First-principles data

With MACE-MPA-0 (machine-learned potential), we obtain for Sn2SeTe in Cm (under uniaxial strain of -0.75% in the [001] direction) a volume of 30.5 Å³ per atom.
When PdPb2 (I4/mcm) is measured, the volume is 22.95 Å³/atom (diffraction). Calculations on intermetallic PdPb2 in I4/mcm with GGA-PBEsol yield a volume of 22.9 Å³ per atom.